Simulation summary

Crystal & Symmetry & System & observed & Method & Remark & Phonon contribution to the basal-plane electrical resistivity at 300 K [μΩ·cm] & ρ$_c$ (phonon-limited, 300 K) [μΩ·cm] & λ$_{ep}$ & Mean free path of electrons at 300 K [nm] \\
\hline
Au$_5$Cu & P$\bar{6}$2m, No. 189 & on the lattice of Au5Ag & - & GGA-PBEsol & - & 4.794 & 5.334 & 0.284 & 18.79 \\
TiCoAl5 & P4/mmm & - & - & r²SCAN & - & 10.04 & 13.89 & 0.205 & 14.11 \\
PtNiSi$_2$ & P4mm, No. 99 & - & - & GGA-PBEsol & - & 18.02 & 11.39 & 0.255 & 12.86 \\
Ti$_2$W & P$\bar{3}$m1, No. 164 & - & - & r²SCAN & - & 59.55 & 29.14 & 1.183 & 1.909 \\
Ta$_3$In & P4/mmm, No. 123 & +0.8% uniaxial strain along [001] & - & r²SCAN & - & 23.02 & 50.48 & 0.347 & 6.358 \\
TiGe & P6$_3$/mmc, No. 194 & - & TiGe (Pnma): resistivity = 152.2 μΩ cm (298 K) & r²SCAN & - & 23.39 & 17.82 & 0.096 & 18.66 \\
NiAu$_2$In & P4/mmm, No. 123 & - & - & r²SCAN & - & 16.50 & 24.25 & 0.445 & 5.552 \\
W2P3 & P-6m2 & - & - & r²SCAN & - & 27.09 & 132.4 & 0.325 & 7.268 \\
YRu2Ga2B & P4/mmm & - & - & r²SCAN & - & 25.51 & 26.36 & 0.247 & 9.681 \\
Hf$_3$TiCN$_3$ & I4mm, No. 107 & - & - & r²SCAN & - & 16.55 & 39.56 & 0.569 & 5.576 \\
Ga$_2$NAs & P3m1, No. 156 & -0.5% biaxial strain in the (0001) plane & - & r²SCAN & - & 36.84 & 58.56 & 0.248 & 15.07 \\
Ba-I & - & +3% biaxial strain in the (001) plane & unstrained Ba (Im-3m): resistivity = 36 μΩ cm (293 K); unstrained Ba (bcc, Im-3m): resistivity = 36 μΩ cm (273 K) & r²SCAN & - & 26.07 & 27.82 & 0.218 & 14.32 \\
NbMoAl$_{10}$ & P312, No. 149 & - & - & r²SCAN & - & 20.22 & 34.98 & 0.275 & 13.14 \\
AuNi5Sn2 & I4/mmm & - & - & r²SCAN & - & 19.89 & 30.61 & 0.202 & 8.181 \\
MoNi2Al & P63/mmc & - & - & GGA-PBEsol & doubtful & 155.9 & 93.35 & 0.480 & 1.456 \\
LaNi$_2$Mg & R$\bar{3}$m, No. 166 & on the lattice of LaNi2In & - & r²SCAN & - & 25.59 & 71.16 & 0.388 & 4.954 \\
Sc$_2$N & R$\bar{3}$m, No. 166 & - & - & r²SCAN & - & 34.94 & 124.2 & 0.334 & 3.853 \\
BaSrAgGe & R3m & - & - & GGA-PBEsol & doubtful & 115.3 & 412.1 & 0.542 & 2.581 \\
BaCaRh$_2$Ge$_2$ & P4mm, No. 99 & - & - & r²SCAN & - & 51.26 & 33.94 & 0.285 & 6.531 \\
Sc$_4$In$_2$CN & P$\bar{3}$m1, No. 164 & - & - & r²SCAN & - & 18.59 & 857.0 & 0.373 & 7.714 \\
CaMgAl & P$\bar{6}$2m, No. 189 & - & - & r²SCAN & - & 37.64 & 17.74 & 0.370 & 6.928 \\
Ti$_6$AgTe$_2$ & P$\bar{6}$2m, No. 189 & - & - & r²SCAN & - & 385.7 & 25.47 & 0.288 & 4.019 \\
Mo2C & P-31m & - & Mo2C (Pbcn): electron–phonon coupling constant = 0.51 (polycrystal, by McMillan's formula, inverted McMillan formula); Mo2C (hexagonal, P63/mmc): resistivity = 71 μΩ cm, resistivity = 41 μΩ cm (single crystal, along c, approximate, annealed at 2200 C for 4 h) & GGA-PBEsol & - & 40.03 & 43.22 & 0.851 & 2.642 \\
ordered In$_{0.5}$Ga$_{0.5}$Te & P4/mmm, No. 123 & - & - & r²SCAN & - & 27.95 & 35.18 & 0.933 & 5.600 \\